Calculated properties

When Cu3SbSe3 (space group Pnma) (on the r2SCAN structure) is calculated with HSE, the theoretical least direct gap is 1.52 eV.
When SnMgSrSe4 (space group Fdd2, #43) (structure from r2SCAN with the rVV10 vdW correction) is calculated with LC-ωPBE, the theoretical band gap is 7.48 eV. In experiments on SnMgSrSe4 (orthorhombic), the band gap is 1.8 eV.
We ran vdW-DF2 on NiO (space group Fm-3m) and found that its bulk modulus is 165 GPa. As measured, it has a bulk modulus of 196 GPa (NaCl type, mean cation polyhedral modulus, equals crystal's by symmetry).
We ran vdW-DF2 on CrSb2 (space group Pnnm) and found that its lattice constant a is 6.161 Å, its lattice constant b is 7.158 Å and its lattice constant c is 3.553 Å. As measured, it has a = 6.028, b = 6.874, c = 3.272 Å (powder, on the paper's own axes).
We ran AM05 on Rb2TeI6 (space group Fm-3m) and found that its lattice constant a is 11.819 Å.
We ran vdW-DF-cx on CdI2-type VCl2 and found that its volume is 20.4 Å³/atom.
We ran r²SCAN on rock-salt RbI (space group Fm-3m, #225) (structure from r2SCAN with the rVV10 vdW correction) and found that its electronic permittivity is 2.70. Experiment gives RbI (Fm-3m) an electronic permittivity of 2.6.
We ran revPBE+D3 on AsSeI (space group P21/c, #14) and found that its energy of formation is -0.16 eV/atom.
We ran rev-vdW-DF2 on rock-salt RbF (space group Fm-3m) and found that its TO phonon at Γ is 157 cm⁻¹. In experiments on RbF (Fm-3m), the zone-centre TO phonon is 156 cm⁻¹ (infrared reflectivity oscillator fit).
We ran MS2 on CsHoZnTe3 (space group Cmcm) and found that its volume is 35.9 Å³/atom. In experiments on it, the volume is 35.31 Å³/atom (153 K, diffraction).
We ran GGA-PBEsol on CrB-type ScSi and found that its energy of formation is -0.91 eV/atom.
We ran BLYP on AuYGe (space group P63mc, #186) and found that its volume is 22.6 Å³/atom. When AuYGe (P63mc) is measured, the volume is 20.52 Å³/atom (diffraction).
When Fe2As (space group P4/nmm, #129) is calculated with BEEF-vdW, the energy of formation is -0.01 eV/atom.
We ran RPA on Heusler Ni2TiGa (space group Fm-3m) (on the r2SCAN structure) (remark: from hcp Ti) and found that its energy of formation is -0.55 eV/atom. Measurements on it find a formation enthalpy of -170 kJ/mol, or -0.4405 eV/atom (298 K, direct reaction calorimetry).
We ran MS2 on α-TeO2 (space group P41212, #92) and found that its volume is 14.9 Å³/atom. As measured, it has a volume of 14.66 Å³/atom (diffraction).
When 1T-TiS2 (space group P-3m1) is calculated with GGA-PBE, the energy of formation is -1.30 eV/atom. Measurements on TiS2 (P-3m1) find a formation enthalpy of -407.1 kJ/mol, or -1.406 eV/atom (hexagonal, 298 K).
We ran vdW-DF3-opt2 on Cs2SO4 (space group Pnma, #62) (remark: without LO-TO splitting) and found that its top optical phonon is 1086 cm-1.
We ran r2SCAN0 on BaHo2CuO5 (space group Pnma) (remark: 4f moments left out) and found that its spin moment of Cu is 0.75 μB.
When MnNa2Ge2Se6 (space group I4/mcm, #140) (structure from r2SCAN with the rVV10 vdW correction) is calculated with CAM-B3LYP, the theoretical band gap is 5.02 eV. Experimentally, it has an optical gap of 1.93 eV (an indirect gap, at an unstated temperature, by UV-vis-NIR spectroscopy).
When C15 CaAl2 (space group Fd-3m) is calculated with MS2, the volume is 21.1 Å³/atom. When it is measured, the volume is 21.49 Å³/atom (diffraction).
When alpha-Al2O3 (space group R-3c) (on the r2SCAN structure) is calculated with r2SCAN with independent particles and r2SCAN's gap, the electronic permittivity is 3.04. As measured, it has an electronic permittivity of 3.1 (single crystal, 300 K).
We ran vdW-DF2 on h-MnLuO3 (space group P63cm, #185) (remark: in its own antiferromagnetic order) and found that its net moment is 0.00 μB/atom.
We ran SCAN on gamma-Ge3N4 (space group Fd-3m, #227) and found that its theoretical band gap is 2.53 eV.
We ran PBE+D3 on perovskite BaZrS3 (space group Pnma) and found that its energy of formation is -1.94 eV/atom.
When trigonal Cs3Sb2Cl9 (space group P321, #150) is calculated with r2SCAN0, the theoretical band gap is 3.79 eV. Experimentally, it has an optical gap of 2.86 eV (single crystal, 295 K, UV-vis absorption edge).
When CoLuC2 (space group Amm2, #38) is calculated with revPBE+D3, the energy of formation is -0.36 eV/atom.
We ran GGA-PBE on O'3-NiNaO2 (space group C2/m, #12) and found that its spin moment of Ni is 0.71 μB. Measurements on it find an ordered moment of 1 μB (monoclinic Jahn-Teller distorted layered structure, powder, for Ni, neutron diffraction).
We ran RPBE on orthorhombic PdS2 (space group Pbca, #61) (remark: it relaxed far from the starting structure) and found that its theoretical band gap is 1.07 eV. When PdS2 (Pbca) is measured, the band gap is 0.7 eV.
We ran GGA-PBEsol on SnGaKSe4 (space group I222, #23) and found that its volume is 30.5 Å³/atom.
We ran CAM-B3LYP on rhombohedral CsGeI3 (structure from r2SCAN with the rVV10 vdW correction) and found that its theoretical least direct gap is 3.42 eV. When CsGeI3 (R3m) is measured, the band gap is 1.6 eV.
We ran r²SCAN on aragonite CaCO3 (space group Pnma, #62) (structure from r2SCAN with the rVV10 vdW correction) and found that its electronic permittivity is 2.78. In the lab, CaCO3 (R-3c) shows an electronic permittivity of 2.17 (along c, infrared reflectance).
We ran BEEF-vdW on perovskite NiKF3 (remark: in its own antiferromagnetic order) and found that its net moment is 0.00 μB/atom.